Simulation summary

According to HSE06, on the structure from r2SCAN, of the electrons alone, at long wavelengths, Sr3Ti2Ge(BO3)6 (space group P-1) has a HSE06 birefringence of 0.165 and a n (HSE06) of 1.814. According to HSE06, on the structure from r2SCAN+rVV10, of the electrons alone, at long wavelengths, rhombohedral InMo3Re3Se8 (space group R3) has a HSE06 birefringence of 0.162 and a n (HSE06) of 3.690. At the HSE06, on the structure from r2SCAN, of the electrons alone, at long wavelengths level, monoclinic CaO2 (space group C2/c) shows a HSE06 birefringence of 0.165 and a n (HSE06) of 1.739. Experiment gives CaO2 (tetragonal, I4/mmm) a refractive index of 1.895 (at 589 nm). According to HSE06, on the structure from r2SCAN, of the electrons alone, at long wavelengths, trigonal CaNb2O6 (space group P-3) has a HSE06 birefringence of 0.361 and a n (HSE06) of 1.983. When CaNb2O6 (Pbcn) is measured, the refractive index is 2.07 (along a, alpha index). At the HSE06, on the structure from r2SCAN+rVV10, of the electrons alone, at long wavelengths level, triclinic S5Se2Si2Sn4Te (space group P1) shows a HSE06 birefringence of 0.131 and a n (HSE06) of 2.849. At the HSE06, on the structure from r2SCAN, of the electrons alone, at long wavelengths level, Gd2Sn2O7 (space group Fd-3m) shows a HSE06 birefringence of 0.000 and a n (HSE06) of 1.985. According to HSE06, on the structure from r2SCAN+rVV10, of the electrons alone, at long wavelengths, trigonal I3In2Tl (space group P-3m1) has a HSE06 birefringence of 0.004 and a n (HSE06) of 2.668. According to HSE06, on the structure from r2SCAN, of the electrons alone, at long wavelengths, tellurite (O2Te) has a HSE06 birefringence of 0.336 and a n (HSE06) of 2.074. Experimentally, it has a size of the birefringence of 0.35 (tellurite, single crystal, at 671 nm) and a refractive index of 2.18 (tellurite, orthorhombic, at 671 nm). According to HSE06, on the structure from r2SCAN, of the electrons alone, at long wavelengths, orthorhombic AlF5Sn (space group P212121) has a HSE06 birefringence of 0.008 and a n (HSE06) of 1.579. According to HSE06, on the structure from r2SCAN, of the electrons alone, at long wavelengths, orthorhombic AuGdO3 (space group Pbcm) has a HSE06 birefringence of 0.410 and a n (HSE06) of 2.223. According to HSE06, on the structure from r2SCAN+rVV10, of the electrons alone, at long wavelengths, orthorhombic I3RuTl (space group Pnma) has a HSE06 birefringence of 0.229 and a n (HSE06) of 2.660. According to HSE06, on the structure from r2SCAN+rVV10, of the electrons alone, at long wavelengths, orthorhombic O4SeTi (space group P212121) has a HSE06 birefringence of 0.079 and a n (HSE06) of 2.064. According to HSE06, on the structure from r2SCAN+rVV10, of the electrons alone, at long wavelengths, 2H-MoSe2 has a HSE06 birefringence of 1.414 and a n (HSE06) of 3.544. As measured, it has a size of the birefringence of 1.44 (layered, uniaxial, at 1550 nm, optically negative, spectroscopic ellipsometry) and a refractive index of 4.22. At the HSE06, on the structure from r2SCAN, of the electrons alone, at long wavelengths level, orthorhombic GdO6Ti2Tl (space group Pmc21) shows a HSE06 birefringence of 0.092 and a n (HSE06) of 2.389. At the HSE06, on the structure from r2SCAN+rVV10, of the electrons alone, at long wavelengths level, Bi4Ti3O12 (space group Aea2) shows a HSE06 birefringence of 0.081 and a n (HSE06) of 2.418. As measured, Bi4Ti3O12 (phase not stated) has a refractive index of 2.59 (single crystal). According to HSE06, on the structure from r2SCAN+rVV10, of the electrons alone, at long wavelengths, rhombohedral BaS4Sn3 (space group R3) has a HSE06 birefringence of 0.102 and a n (HSE06) of 2.701.